C4H4O4 (Pc): calculated and measured properties

Volume: calculated: r2SCAN+rVV10 8.95 Å³/atom | experiment: 9.67 Å³/atom (180 K, diffraction)